Computed values

SnGe₃S₂Se₂ [Pm]; rVV10; directional harmonic mean hole mass ⟨1/m_h*⟩⁻¹ 0.577 m0
TaNbRu5Co [Immm], Mn substituting for Nb, 1 in 4; DFT-PBE; a 5.440 Å; lattice constant b 5.448 Å; c lattice constant 7.675 Å; average nearest-neighbor distance at the 12-coordinate dopant site 2.642 Å; relative change in volume per atom -1.116 %
MgZn3O4 [Cm], (010) surface, 8.1 Å film; vdW-DF-cx; ionization energy 5.89 eV
romarchite (SnO); vdW-DF-cx; average volume per atom 17.9 Å³ per atom [expt.: volume = 17.46 Å³/atom (diffraction)]
TiHfCN [R3m]; DFT-r2SCAN; density of electronic states g(E) within roughly 0.4 eV on either side of the Fermi level 0.284 states/eV per atom
Al₃In₃Ga₂P₂As₆ [Pm]; DFT-PBE; calculated VBM–CBM gap 0.59 eV
Co₂ZrSi₂ [I4/mmm], (100) slab, 7.4 Å film; vdW-DF2; density of electronic states g(E) within roughly 0.2 eV on either side of the Fermi level 1.005 states/eV per atom
SrAs₂O₆ [P3̄1m], (112̄0) slab, 9.8 Å film; DFT-PBE; ionization energy 7.39 eV
Mo2S3Se [P-3m1]; DFT-PBE; calculated width of the largest electronic gap close to E_F 0.560 eV; calculated E_LUMO − E_HOMO 0.560 eV [expt.: Mo2S3Se (alloy, P63/mmc): optical gap = 1.79 eV (1 layer, photoluminescence)]
Fe5PtNi4 [P4/mmm], (110) surface, 7.2 Å film; PET-OMat-S (machine-learned potential); surface formation energy 2.31 J/m^2
In₄GaAlAs₅P [Cm]; DFT-PBEsol (remark: doubtful: it includes the strain energy of another functional's geometry); energy of mixing ΔE_mix (reference states: In₄GaAlAs₆ and In₄GaAlP₆, both in space group Cm) 3.774 meV per atom
HfTaSe4 [P2/m]; optB88-vdW; density of electronic states g(E) within roughly 0.2 eV on either side of the Fermi level 0.363 states/eV per atom
Zr4H7O [P-43m], Hf substituting for Zr, 1 in 8; DFT-PBE (remark: doubtful); density of electronic states g(E) within roughly 0.4 eV on either side of the Fermi level 0.293 states/eV per atom
Ga₃PSb₂ [Imm2], (010) slab, 12.7 Å film; SCAN (remark: doubtful: it includes the strain energy of another functional's geometry); surface formation energy 0.59 J/m^2
SnSi [I-4m2]; GFN1-xTB (tight binding); ΔH_mix from the I41/amd end members Sn and Si 76.07 meV per atom
CoAl5, (001) film, about 13 Å thick ({111} on the underlying cubic axes), with Fe for the outermost Al; PW91; density of electronic states g(E) within roughly 0.2 eV on either side of the Fermi level 0.694 states/eV per atom; spin polarization near E_F -31.54 %; highest spin moment of any atom 2.321 μ_B
CrAs [Pnma]; SevenNet-0 (machine-learned potential); average volume per atom 16.0 Å³ per atom [expt.: volume = 15.57 Å³/atom (diffraction)]
ordered WSe₁.₂₅Te₀.₇₅ [Pm], substitutional Fe impurity at the W site (FeW) (site 2 of 4), 1 in 8; DFT-PBE; net magnetic moment of the simulation cell (spin only) 2 μ_B; highest spin moment of any atom 2.370 μ_B
HfSi₂GeO₈ [P1̄]; DFT-PBEsol; energy of mixing ΔE_mix (reference states: Si₃GeO₈ and Hf₃GeO₈, both in space group C2/m) 74.30 meV per atom; directional harmonic mean hole mass ⟨1/m_h*⟩⁻¹ 1.552 m0
m-ZrO₂, (001) slab, 5.2 Å film; revPBE (remark: doubtful: it includes the strain energy of another functional's geometry); surface formation energy 0.83 J/m^2 [expt.: ZrO2 (monoclinic, P21/c): mean surface energy = 2.9 J/m² (surface enthalpy, hydrated surface, averaged over facets, calorimetry on nanoparticles)]
In₃AlP₃Sb [Aem2]; DFT-PBEsol; ΔE_f -0.23 eV/atom
NbMoIr2Si2 [Pmc21]; SevenNet-l3i5 (machine-learned potential); average volume per atom 14.8 Å³ per atom
ordered AlSe₀.₅S₀.₅ [P6̄m2], neutral S monovacancy (VS), 32-atom cell, from the pure elements; rev-vdW-DF2; ΔE_f 3.92 eV
MgAg3 [Imm2]; DFT-PBE; average volume per atom 18.1 Å³ per atom [expt.: MgAg3 (Pm-3m): volume = 17.34 Å³/atom (diffraction)]